According to evGW@r2SCAN, a tin-for-germanium substitution (Sn_Ge) in GeSi11 (space group #146) (1 in 4) has a theoretical widest gap near the Fermi level of 0.963 eV and a theoretical gap between filled and empty levels of 0.963 eV.

At the DFT-r2SCAN level, the (11-20) BaInTeO6 surface (space group #149) (5.5 Å film) shows a density of states within about 0.2 eV of the Fermi level of 1.276 states/eV per atom.

According to DFT-HSE06, ZrTaPtGe2 (space group #8) has a theoretical band gap of 0.0 eV.

At the MS-PBEl level, a neutral vacancy on the carbon sublattice (V_C) (site 8 of 8) in ordered Hf0.625Zr0.375C (space group #156) (48-atom cell, from the pure elements) (remark: doubtful: it includes the strain energy of another functional's geometry) shows a defect formation energy of 0.9 eV.

At the MS-PBEl level, yttrium dicarbide (YC2) (space group #69) shows a volume of 14 Å³ per atom. As measured, YC2 (I4/mmm) has a volume of 13.95 Å³/atom (diffraction).

At the DFT-r2SCAN level, a (10-11) thin film of AuAg4 (about 10 Å thick ({733} on the underlying cubic axes), with Li for the outermost Ag) shows a theoretical band gap of 0.0 eV.

According to DFT-r2SCAN, an iron-for-iridium substitution (Fe_Ir) in Ba2IrO4 (space group #139) (1 in 5) (remark: doubtful: the cells may be in different spin or electronic states, so their differences needn't come from the stated change) has a substitution energy of -3.1 eV.

At the DFT-r2SCAN level, the (101) Rb2TcCl2Br4 surface (space group #139) (11.7 Å film) shows a surface energy of 0.1 J/m².

At the DFT-r2SCAN level, the (11-20) surface of NaSe (space group P63/mmc) (4.7 Å film) shows an electron affinity of 2.7 eV.

According to LDA (VWN), the (110) HgTl surface (space group #221) (8.0 Å film) has a density of states within about 0.2 eV of the Fermi level of 0.538 states/eV per atom.

At the r2SCAN-L level, Nb9Pd25Ge2 (space group #5) (far pair) shows a density of states within about 0.4 eV of the Fermi level of 0.615 states/eV per atom.

At the DFT (LDA) level, the (010) surface of CsSnF2Br (space group Cm) (10.7 Å film) shows an electron affinity of 2.8 eV.

At the r2SCAN+D3(BJ)-ATM level, CaYSe2F (space group #129) (remark: doubtful: the gap is so narrow that the bands may be crossed or inverted) shows a theoretical band gap of 0.1 eV.

According to MS1, a freestanding sheet of MoSSe (space group #160) (1 layer) (remark: doubtful) has an electron affinity of 4.4 eV.

At the DFT-r2SCAN level, the (100) surface of Na4GaI5 (space group C2/m) (19.7 Å film) shows a theoretical band gap of 3.3 eV.

According to PBEsol+DMFT, MnB3 (space group #12) has a largest lasting moment of a d shell in the paramagnet of 0.753 μB, a largest instantaneous moment of a d shell of 1.944 μB and a mass enhancement of the quasiparticles of 2.251.